First-principles data

PBEsol predicts that BaMg$_2$O$_7$Si$_2$ [C2/c] (+2% [100] uniaxial strain, lateral dimensions fixed) has a static dielectric constant of 10.7. r2SCAN+D3(BJ) predicts that SeO2 [Pmc21] has a volume of 14.0 Å³/atom. As measured, SeO2 (P42/mbc) has a volume of 14.58 Å³/atom (139 K, diffraction). HSE06 predicts that FeNi$_4$Pt$_4$Ru [P4mm] ((110) biaxial strain, ε = +0.75%) has a calculated band gap of 0.00 eV. HSE06 gives BaO$_4$Sr$_3$ [Pm$\bar{3}$m] a calculated band gap of 3.92 eV. r²SCAN predicts that NiO$_6$PtSr$_2$ [R$\bar{3}$] ((11$\bar{2}$0) biaxial strain, ε$_∥$ = -1.5%, ε$_⊥$ = 0) (remark: doubtful: the gap is so narrow that the bands may be crossed or inverted) has a calculated band gap of 0.07 eV. PBEsol+DMFT gives Co3Ir2Si5 [C2/m] (+0.8% uniaxial strain along [100]) a calculated band gap of 0.00 eV. MACE-MPA-0 (machine-learned potential) predicts that Mn5Ga [Cmmm] (remark: doubtful: it relaxed to a cell whose proportions differ from the given one's by over 8%) has a volume of 11.8 Å³/atom. LDA predicts that K$_7$NaO$_4$ [Imm2] (remark: doubtful: it includes the strain energy of another functional's geometry) has a formation energy of -1.36 eV/atom. DD-RSH-CAM gives PtHgF6 [R-3] a calculated band gap of 6.12 eV. PBEsol gives RbIF6 [R-3m] a bulk modulus of 15 GPa. MACE-MPA-0 (machine-learned potential) gives Co$_4$FeGa$_2$Mn [R3m] ((11$\bar{2}$0) biaxial strain, ε = +1.2%) an energy relative to the unstrained cell of 3.753 meV/atom and a mean in-plane stress, positive in tension of 4.097 GPa. LDA gives C3H3N7O3 [P-1] a hole mass (harmonic mean over directions) of 4.536 m_e.